Simulation summary

Task: estimate the PET-MAD-S 1.6 (machine-learned potential) result for SrGeZnSb2 [Cmc21] (remark: without LO-TO splitting).
Answer: ω_max(Γ) 177 cm-1

Q: What does DFT (PBEsol) give for Fe3Ir4Si [I4/mmm] (remark: not the ground state)?
A: The min. optical phonon freq. at Γ (imag. as negative) is 74.96 cm-1.

Task: estimate the DFT (PBEsol) result for Fe2Ni9Pt [Cmmm] (uniaxial strain ε = +3% along [001]).
Answer: average DOS within approximately ±0.4 eV of the Fermi level 1.114 states/eV per atom, spin polarization near the Fermi level -50.69 %, maximum local spin moment 2.832 μB, energy relative to the unstrained structure 4.997 meV atom⁻¹ and axial stress under uniaxial loading (tensile positive) 5.011 GPa

Task: estimate the r2SCAN+SOC result for MgPo [F-43m].
Answer: calculated band-gap energy 1.01 eV

Q: What does r2SCAN meta-GGA give for MgPb3SSe2Te [C2/m]?
A: The mean Mg-site bond distance (CN = 6) is 2.885 Å.

Task: estimate the DFT (PBEsol) result for Fe2GaMn [P4/mmm].
Answer: net magnetic moment μ 1.48 μB per atom

Q: What does TASK give for Al6SSe5 [P3m1] (at 1.5 gigapascals)?
A: The hole effective mass (harmonic mean over directions) is 0.556 m_0.

Task: estimate the DFT (PBEsol) result for Br3CsMn [Pm-3m].
Answer: net magnetic moment μ 0.00 μB per atom

Q: What does PET-MAD-S 1.6 (machine-learned potential) give for AgF6Ti [Fm-3m]?
A: The min. optical phonon freq. at Γ (imag. as negative) is -64.31 cm-1.

Task: estimate the PBEsol+DMFT result for BaCl6V [R-3].
Answer: maximum dynamically screened moment of a d shell in the paramagnetic state 1.061 μB and largest instantaneous d-shell moment m_inst 1.675 μB

As measured, AgC2KN2 (P-31c) has a volume of 23.02 Å³/atom (diffraction).
Q: What does PET-OMAD-S (machine-learned potential) give for AgC2KN2 [R-3m]?
A: The V/N is 23.6 Å3/atom.

Task: estimate the DFT (PBEsol) result for AsCdGe2P3Sn [P1].
Answer: average DOS within approximately ±0.2 eV of the Fermi level 0.163 states/eV per atom